{"formula": "monoclinic Hf2CoPd", "sg": "C2/m", "xc": "r2SCAN meta-GGA", "bulk modulus [GPa]": 155}
{"formula": "α-MnAs", "case": "elements: metals", "xc": "r2SCAN meta-GGA", "remark": "another defect is cheaper", "lowest formation energy of an AB + BA antisite defect pair [eV]": 4.13}
{"formula": "YHfN2", "sg": "R-3m", "xc": "r2SCAN meta-GGA", "bulk modulus [GPa]": 221}
{"formula": "Sc2TiRe3", "sg": "R-3m", "case": "neutral Ti vacancy, Ti-rich", "xc": "r2SCAN meta-GGA", "formation energy [eV]": 2.87}
{"formula": "K2Pb3(CO3)3F2", "sg": "P63/mmc", "xc": "HSE06 hybrid DFT", "theoretical bandgap [eV]": 4.64, "observed": "optical gap = 4.32 eV (powder, UV-vis diffuse reflectance)"}
{"formula": "cubic perovskite AgZnF3", "xc": "r²SCAN+rVV10", "V/N [Å^3/atom]": 12.5, "observed": "volume = 11.77 Å³/atom (diffraction)"}
{"formula": "triclinic Fe19Si12O48", "sg": "P-1", "xc": "r2SCAN meta-GGA", "theoretical density [g/cm³]": 4.19, "energy above the convex hull of competing phases [meV/atom]": 88, "cohesive energy (E_coh) [eV per atom]": 5.72}
{"formula": "monoclinic Mg10TiSnO8(BO3)4", "sg": "C2/m", "xc": "HSE06 hybrid DFT", "theoretical bandgap [eV]": 5.30}
{"formula": "tetragonal PrIr2Zn4(211)", "sg": "P4_2/mnm", "xc": "r2SCAN meta-GGA", "WF [eV]": 4.08}
{"formula": "monoclinic Ta2Se3(10-1)", "sg": "P2_1/m", "xc": "r²SCAN+rVV10", "γ_surf [J/m^2]": 0.33}
{"formula": "monoclinic Ca2P6O17", "sg": "P2_1", "xc": "r²SCAN+rVV10", "hole polaron level depth (ε_pol − E_VBM) [eV]": 2.80, "self-trapped hole (STH) binding energy [eV]": 1.253}
{"formula": "hexagonal Th5Ge3", "sg": "P6_3/mcm", "xc": "r2SCAN meta-GGA", "surface energy of the most stable facet and termination [J/m^2]": 1.10, "work function of the most stable termination of the lowest-energy surface [eV]": 3.23}